First-principles data

Compound, Symmetry, System, Method, Remark, Highest zone-center phonon frequency [cm⁻¹], experiment
rhombohedral TaMoCN, R3m, -, PET-OMAD-S (machine-learned potential), without LO-TO splitting, 718, -
WSTe, R3m, -, r²SCAN+D3(BJ), without LO-TO splitting, 405, -
triclinic Cu2ZnSnS3Se, P1, -, DFT-PBEsol, without LO-TO splitting, 328, -
monoclinic TiSTe, C2/m, -, DFT (LDA), without LO-TO splitting, 367, -
hexagonal silver aluminum oxide AgAlO2, P63/mmc, "biaxial ε_∥ = -1.5%, (11-20) plane", GAM, without LO-TO splitting, 754, "unstrained AgAlO2 (3-layer polytype, R-3m): highest zone-centre phonon = 711 cm⁻¹ (powder, Raman)"
tetragonal mercury zinc telluride Hg3Zn2Te5, I-4m2, "ε_[001] = +1.2%, uniaxial", PET-OMAD-S+D3(BJ) (machine-learned potential), without LO-TO splitting, 192, -
AlIn3Se4, Pm-3m, on the lattice of AlIn3Te4, PET-OMat-S (machine-learned potential), without LO-TO splitting, 104, -
CsKBrI, R3m, +1% uniaxial strain along [0001], DFT-PBEsol, without LO-TO splitting, 111, -
rhombohedral magnesium gallium telluride MgGa2Te4, R-3m, -, HSE06+D3(BJ), without LO-TO splitting, 278, -
hexagonal magnesium palladium oxide MgPdO3, P6322, -, SevenNet-l3i5 (machine-learned potential), without LO-TO splitting, 555, -
trigonal In3Ga5Se5S3, P3m1, -, HSE06+D3(BJ), without LO-TO splitting, 331, -
Zr2Ge, I4/mcm, -, HISS, without LO-TO splitting, 263, -
tetragonal hafnium zirconium nitride Hf4ZrN4, I4/m, -, SevenNet-l3i5 (machine-learned potential), without LO-TO splitting, 460, -
tetragonal KNa2SbO4, I-42m, -, DFT-PBEsol, doubtful: two programs disagree under PBEsol; without LO-TO splitting, 707, -
trigonal Cd3HgS2Se2, P3m1, -, Stillinger-Weber (force field), without LO-TO splitting, 369, -
cubic Hf-Ir-Sn compound HfIrSn, F-43m, -, hybrid DFT (HSE06), without LO-TO splitting, 157, -
tetragonal SrRu2GeAs, I4mm, "biaxial ε_∥ = +1%, (001) plane", hybrid DFT (HSE06), without LO-TO splitting, 280, -
MgPb2SSe2, P-3m1, -, DFT-PBEsol, without LO-TO splitting, 254, -
tetragonal Pd-Au-Zn compound Pd2AuZn3, P4/mmm, at 10 GPa, HISS, without LO-TO splitting, 226, -
trigonal cesium zirconium chloride Cs2ZrCl6, P-3m1, -, DFT-PBEsol, without LO-TO splitting, 318, -
NbHfAl, Imma, -, DFT-PBEsol, without LO-TO splitting, 465, -
trigonal K2GaO2F, P-3m1, -, DFT-PBEsol, without LO-TO splitting, 517, -
cubic Hf-Ir-Cu-Al compound HfIrCuAl, F-43m, -, hybrid DFT (HSE06), without LO-TO splitting, 255, -
orthorhombic Zr-Pd compound ZrPd5, Cmmm, -, EAM (force field), without LO-TO splitting, 215, -
orthorhombic Y4Se3SCl4, Fmm2, under +1.5% shear between [100] and [001], rVV10, without LO-TO splitting, 271, -
tetragonal Al4NAs2Sb, I-42m, at 0.5 GPa, DFT (r2SCAN), without LO-TO splitting, 587, -
Sr3Au2Mg2P4, P-3m1, -, DFT-PBEsol, without LO-TO splitting, 328, -
tetragonal scandium ruthenium phosphide ScRu2P2, I4/mmm, -, DFT (r2SCAN), without LO-TO splitting, 504, -
AlNbO4, Pnc2, -, DFT (r2SCAN), without LO-TO splitting, 883, -
tetragonal Ta-Au compound TaAu2, I4/mmm, -, optB88-vdW, without LO-TO splitting, 145, -
monoclinic Zn6TeS4Se, Cm, -, Stillinger-Weber (force field), without LO-TO splitting, 454, -
trigonal In8P4As3Sb, P3m1, -, DFT (r2SCAN), without LO-TO splitting, 326, -